First-principles data

compound & space group & case & method & remark & result & experimental value \\
\hline
Cu1 Ge1 In1 S4 & I$\bar{4}$ & biaxially strained by +2% in the (100) plane & GGA-PBEsol & without LO-TO splitting & top optical phonon 368 cm⁻¹ & - \\
CsBa2F5 & I4/mmm & - & r²SCAN & - & theoretical smallest direct gap 6.793 eV & - \\
RbTaSCl4 & C2 & - & DFT-LDA & - & theoretical band gap 2.07 eV & - \\
As5 B2 In3 & I$\bar{4}$m2 & - & HSE & doubtful: it includes the strain energy of another functional's geometry & energy of formation 0.04 eV per atom & - \\
Rb2CsKAg4S4 & C2/m & +2% biaxial strain in the (100) plane, other dimensions held & TASK & - & theoretical smallest direct gap 1.648 eV & - \\
BaCaAu2Ag2 & P-3m1 & - & r²SCAN+SOC & - & volume 25.6 Å³ per atom & - \\
Hf1 Nb2 P6 Sc3 & C2/m & - & PET-OMAD-S (machine-learned potential) & - & energy of formation -1.27 eV per atom & - \\
As1 In4 P3 & P$\bar{4}$3m & - & HSE & - & theoretical band gap 1.15 eV & - \\
In3GaP2As2 & Amm2 & - & GGA-PBEsol & without LO-TO splitting & top optical phonon 323 cm⁻¹ & - \\
CdHgS2 & I-42d & +1.5% biaxial strain in the (100) plane & r²SCAN-L & - & energy relative to the unstrained cell 1.177 meV/atom; mean in-plane stress, positive in tension 0.545 GPa & - \\
As3 Ga5 P2 & I$\bar{4}$m2 & - & DFT-LDA & - & theoretical band gap 0.90 eV & GaAs0.6P0.4 (alloy, F-43m): band gap = 1.91 eV (300 K) \\
Ba1 Ni1 Pd1 Si1 & R3m & - & r²SCAN & - & resistivity from phonons at 300 K (in the basal plane) 13.08 μΩ cm; resistivity from phonons at 300 K (along c) 154.6 μΩ cm; electron-phonon coupling constant λ 0.493; electrons' mean free path at 300 K 5.927 nm & - \\
ScTaTi2P2 & I4mm & - & GGA-PBEsol & without LO-TO splitting & top optical phonon 409 cm⁻¹ & - \\
Cu1 W5 & Cmmm & - & GGA-PBEsol & - & density of states within about 0.2 eV of the Fermi level 0.808 states/eV per atom; shear modulus (Hill average) 80.92 GPa; Young's modulus (Hill average) 221.8 GPa; Drude plasma energy (mean over directions) 4.421 eV; resistivity times mean free path, ρλ (mean over directions) 11.69 10⁻¹⁶ Ω m²; Poisson's ratio (Hill average) 0.371 & - \\
Al3 Nb2 Pd6 Ta1 & Cmmm & - & GGA-PBEsol & - & bulk modulus 196 GPa & - \\
BaHfSiO5 & C2/c & - & SevenNet-0+D3(BJ) (machine-learned potential) & - & lowest optical phonon at the zone centre (negative if imaginary) 40.73 cm⁻¹ & - \\
As1 Ca1 Ni4 P2 & P4/mmm & - & HSE & - & volume 13.7 Å³ per atom & - \\
Ge1 Si1 Ta2 & Amm2 & - & PET-OMAD-S (machine-learned potential) & - & energy of formation -0.32 eV per atom & - \\
Mg1 O1 Zr3 & Pm$\bar{3}$m & - & HSE & - & volume 18.1 Å³ per atom & - \\
Fe1 Mo1 V2 & Fm$\bar{3}$m & - & r²SCAN & - & lowest optical phonon at the zone centre (negative if imaginary) 232.5 cm⁻¹ & - \\
Al2 In1 N3 & P$\bar{3}$m1 & -0.8% strain applied along the [11$\bar{2}$0] axis & SG4 & - & volume 9.6 Å³ per atom & - \\
Hf3 S2 Se2 Te2 & C2/m & - & r²SCAN+D3(BJ)-ATM & - & volume 27.1 Å³ per atom & - \\
Ge1 S6 Sn2 & R$\bar{3}$ & - & r²SCAN+D3(BJ) & doubtful & hole mass (harmonic mean over directions) 1.460 m_e & - \\
As4 Cd1 Mg1 & F222 & - & GGA-PBEsol & - & volume 24.2 Å³ per atom & - \\
Ba2CdGa2O6 & C2/m & - & HISS & - & mean electron mass 0.38 electron masses & - \\
AuGeAs & R3m & on the lattice of AuSiAs & SCAN & - & theoretical smallest direct gap 1.425 eV & - \\
Al2 Ga1 N3 & I$\bar{4}$m2 & at a pressure of 1.5 GPa & r²SCAN & - & theoretical band gap 3.82 eV & Al2 Ga1 N3 (alloy, P63mc): band gap = 4.87 eV (film, optical transmittance and reflectance) \\
Ga3 In1 O8 Zn2 & R$\bar{3}$m & - & GGA-PBEsol & doubtful & hole mass (harmonic mean over directions) 1.885 m_e & - \\
Mo1 Rh1 Ta6 & Cmmm & - & HSE & - & density of states within about 0.2 eV of the Fermi level 0.573 states/eV per atom; shear modulus (Hill average) 63.50 GPa; Young's modulus (Hill average) 174.2 GPa; Poisson's ratio (Hill average) 0.372; longitudinal speed of sound in a polycrystal 4.450 km/s; transverse speed of sound in a polycrystal 2.009 km/s & - \\
Ca1 Cd2 Hg2 S5 & Imm2 & - & HSE & - & density 5.134 g/cm³; mean distance to the nearest neighbour 2.576 Å; lattice constant a 4.234 Å; lattice constant b 4.236 Å; lattice constant c 29.80 Å; mean distance from the Ca site to its 4 nearest neighbours 2.695 Å & - \\
Ca3 Sr1 Te4 & Cmmm & - & GGA-PBEsol & - & volume 32.4 Å³ per atom & - \\
Mo1 Re8 & I4/mmm & - & PET-OMat-S (machine-learned potential) & - & lowest optical phonon at the zone centre (negative if imaginary) -117.5 cm⁻¹ & - \\